Calculated properties

Formula & Symmetry & Case & Theory & Remark & Volume [A^3/atom] & measured \\
\hline
monoclinic RuPd$_2$NiSi$_4$ & Pm & +1% uniaxial strain along [010] & PBEsol & - & 13.6 & - \\
orthorhombic RuPt$_4$NiSi$_4$ & Amm2 & +0.5% uniaxial strain along [100] & r2SCAN & - & 14.3 & - \\
monoclinic Zr$_2$Ta$_2$NbFe & C2/m & - & PET-OMat-S (machine-learned potential) & - & 18.8 & - \\
triclinic C$_{14}$H$_{10}$Ga$_2$Cl$_4$O$_4$ & P-1 & - & vdW-DF3-opt2 & - & 12.8 & - \\
SiP2O7 & P63/m & +1% biaxial strain in the (0001) plane & revTPSS & - & 12.0 & unstrained SiP2O7 (P21/c): volume = 11.01 Å³/atom (diffraction) \\
Pb2YNbO6 & C2/m & - & HSE06 & - & 14.3 & - \\
triclinic C$_7$H$_{16}$F$_3$NO$_3$S & P-1 & at 0.5 GPa & rVV10 & doubtful: the cell isn't fully relaxed & 9.0 & C7H16F3NO3S (P-1) at ambient pressure: volume = 10.01 Å³/atom (173 K, diffraction) \\
monoclinic ordered BeMg$_{2.5}$Zn$_{0.5}$S$_4$ & C2 & - & MACE-MPA-0 (machine-learned potential) & - & 20.3 & - \\
Cd6S2Se3Te & Pm & -0.8% uniaxial strain along [001] & Stillinger-Weber (force field) & - & 27.5 & - \\
Pt5Ti2Al7 & Cmmm & - & PET-OMat-S (machine-learned potential) & - & 15.0 & - \\
Ta4VPd & Amm2 & +1% uniaxial strain along [100] & MACE-MPA-0 (machine-learned potential) & - & 16.9 & - \\
orthorhombic NbAu$_5$ & Cmmm & -1% biaxial strain in the (001) plane & PBEsol & - & 17.1 & - \\